Computed values

* Heusler Ru2TaGa [Fm-3m]: r2SCAN meta-GGA 11 component of the elastic stiffness tensor in Voigt notation 440 GPa, 12 component of the elastic stiffness tensor in Voigt notation 175 GPa, 44 component of the elastic stiffness tensor in Voigt notation 140 GPa
* Pd₃Sb₂S₂ [I2₁3, #199]: r2SCAN meta-GGA imaginary part of the dielectric constant due to interband transitions at 3 eV 13, imaginary part of the dielectric constant due to interband transitions at 5 eV 5.4
* SrCa₂Cu₂Ge₂ [R-3m, #166]: r2SCAN meta-GGA R(450 nm) 55 %, R(550 nm) 54 %, R(633 nm) 47 %, R(650 nm) 45 %
* C₁₀H₈Cl₄CuN₂ [P-1, #2]: r2SCAN+rVV10 average Bader volume of N 11.9 Å³, average Bader volume of H 6.1 Å³, average Bader volume of Cu 11.2 Å³, average Bader volume of C 10.2 Å³, average Bader volume of Cl 30.2 Å³
* hexagonal Li₃Sb [P6₃/mmc, #194]: r2SCAN meta-GGA calculated minimum direct band gap with spin-orbit coupling 2.19 eV [measured: Li3Sb (Fm-3m): smallest direct gap 3.1 eV (film, optical)]
* Y2Ni2Ag3 [Cmmm]: r2SCAN meta-GGA CIE 1976 lightness 78, CIELAB a* 3, CIELAB b* (+ yellow, − blue) -3, metric chroma C*_ab 4
* Ta3Mo4Cr [P4/mmm]: r2SCAN meta-GGA plasma energy 6.68 eV, root-mean-square Fermi velocity 7.55 ×10⁵ m/s, figure of merit ρ_0λ 8.84 ×10⁻¹⁶ Ω m², plasma frequency along the direction where it is lowest 5.77 eV, plasma frequency along the direction where it is highest 7.10 eV, best-axis ρλ 7.88 ×10⁻¹⁶ Ω m²
* C₂₁H₁₅BrO [Cc, #9]: r2SCAN+rVV10 electron effective mass for density of states calculations 3.9 mₑ, effective density of states in the conduction band at 300 K 1.9e+20 per cm³, energy separation to the next conduction band 0.23 eV, hole effective mass 48 mₑ, m*_DOS,h 21 mₑ, valence band effective density of states N_v at 300 K 2.3e+21 per cm³
* Ba₂CuAgP₂ [P-6m2, #187]: r2SCAN+rVV10 plasma energy 0.45 eV, root-mean-square Fermi velocity 2.52 ×10⁵ m/s, figure of merit ρ_0λ 678 ×10⁻¹⁶ Ω m², plasma frequency along the direction where it is lowest 0.28 eV, plasma frequency along the direction where it is highest 0.51 eV, best-axis ρλ 550 ×10⁻¹⁶ Ω m²
* Gd₂Au₂Sn [P4/mbm, #127]: r2SCAN meta-GGA average Gd Bader charge 1.62 e, average Au Bader charge -1.38 e, average Sn Bader charge -0.48 e
* RbK₃Mo₂O₈ [P-3m1, #164]: r2SCAN shifted to the HSE06 gap n(E ⊥ c) at 589 nm 1.74, real part of the refractive index for E ∥ c at 589 nm 1.77
* SrMg₄Pt [Pmma, #51]: r2SCAN meta-GGA bare intraband plasma frequency ħω_p 4.39 eV, smallest principal Drude plasma energy ħω_p 3.49 eV, energy of the lowest-lying plasmon 9.32 eV, LSPR quality factor −ε′/ε″ (λ = 633 nm) 0.85, solar absorptance of an opaque sample 28 %, luminous transmittance of a 10 nm thick film 34 %
* Ti₂TaNi₂Al₅ [P4/mbm, #127]: r2SCAN meta-GGA real part ε_1 of the complex permittivity for 633 nm light -1.9, imaginary dielectric function ε_2(633 nm) 21
* Ba₂HgSbP [P2₁/m, #11]: r2SCAN+rVV10 energy separation between the two highest valence bands 0.58 eV
* Gd₂Pd₂In [P4/mbm, #127]: r2SCAN meta-GGA gadolinium 5d occupation number per atom 2.0, DOS-weighted average of E − E_F over occupied Gd 5d states -2.43 eV, gadolinium 4f occupation number per atom 7.1, DOS-weighted average of E − E_F over occupied Gd 4f states -5.41 eV, palladium 4d occupation number per atom 9.3, DOS-weighted average of E − E_F over occupied Pd 4d states -3.39 eV
* Ba8CaB6N12 [Pm-3m]: r2SCAN meta-GGA volume 18 Å^3/atom
* MnSeO3 [Pnma]: r2SCAN+U AFM ordering temperature (T_N) 39 K, magnetic ordering temperature in the mean-field approximation 53 K, Curie–Weiss temperature -54 K, spin-wave bandwidth 5.6 meV, max. magnon speed 2.1 km s⁻¹ [measured: Néel temperature 53.5 K (distorted perovskite, neutron powder diffraction), Curie-Weiss temperature -80 K (orthorhombic, distorted perovskite type)]
* Mg₃Ag₂Zn₇ [R-3m, #166]: r2SCAN meta-GGA shear modulus 45.3 GPa, modulus of elasticity 115 GPa, ν 0.27, theoretical density 6.28 g/cm^3, bulk modulus −V(∂P/∂V) 81.7 GPa, universal elastic anisotropy (A_U) 0.14
* KVBr₄ [P-1, #2]: r2SCAN+U+rVV10 shifted to the HSE06 gap calculated absorption onset relative to the band gap 0.06 eV, direct absorption edge (α = 10 μm⁻¹) 3.34 eV, direct-transition absorption coefficient α(589 nm) 0.00 per μm, limiting efficiency of a 0.5-micrometre-thick solar cell based on the direct absorption spectrum 12.3 %
* RbLaTeSe [R3m, #160]: r2SCAN+rVV10 calculated lowest direct bandgap 2.49 eV, calculated band gap with SOC 1.84 eV
* Mg₃ZrRh₂ [Amm2, #38]: r2SCAN meta-GGA plasma energy 1.89 eV, root-mean-square Fermi velocity 2.63 ×10⁵ m/s, figure of merit ρ_0λ 38.9 ×10⁻¹⁶ Ω m², plasma frequency along the direction where it is lowest 1.72 eV, plasma frequency along the direction where it is highest 2.15 eV, best-axis ρλ 32.0 ×10⁻¹⁶ Ω m²
* Sc₄PS₄ [I4/m, #87]: r2SCAN meta-GGA scandium 3d occupation number per atom 1.8, phosphorus 3p occupation number per atom 4.0, DOS-weighted average of E − E_F over occupied P 3p states -2.40 eV, sulfur 3p occupation number per atom 4.8, DOS-weighted average of E − E_F over occupied S 3p states -4.57 eV
* FePd₂Se₆ [C2/m, #12]: r2SCAN+rVV10 density of states at the Fermi energy 0.27 per eV per atom
* Co2PdTe3 [P21/m]: r2SCAN+rVV10 magnitude of m_s(Co) with SOC 1.77 μ_B, total spin magnetic moment with spin-orbit coupling 0.08 μB per formula unit